Computed values

Compound; Space group; Functional; Volume [Å³ per atom]; measured
intermetallic CoCu; P-6m2; LDA; 10.5; -
Ti4Co4SbAs3; P-43m; PBEsol; 14.7; -
FePdSnPb3; C2; PBEsol; 21.6; -
tantalum niobium nitride (TaNbN2); P-6; MACE-MPA-0 (machine-learned potential); 11.3; -
intermetallic FeCoPd2; Pmmm; MACE-MPA-0 (machine-learned potential); 13.8; -
Ti5NiBPb2; Amm2; PBEsol; 16.3; -
cesium strontium lead chloride (Cs3SrPb2Cl9); P-3m1; PET-OMAD-S (machine-learned potential); 35.7; -
lithium aluminum gallium oxide (Li3Al2GaO6); C2/m; PBE; 8.6; -
intermetallic Ba3Sr; Fm-3m; PBEsol; 56.5; -
indium gallium arsenide (InGa3As4); Amm2; PBE; 25.3; -
CSi11; Pmm2; PBEsol; 18.1; -
SrSiN2; Cmce; PET-MAD-S 1.6 (machine-learned potential); 13.7; SrSiN2 (P21/c): volume 13.81 Å³/atom (diffraction)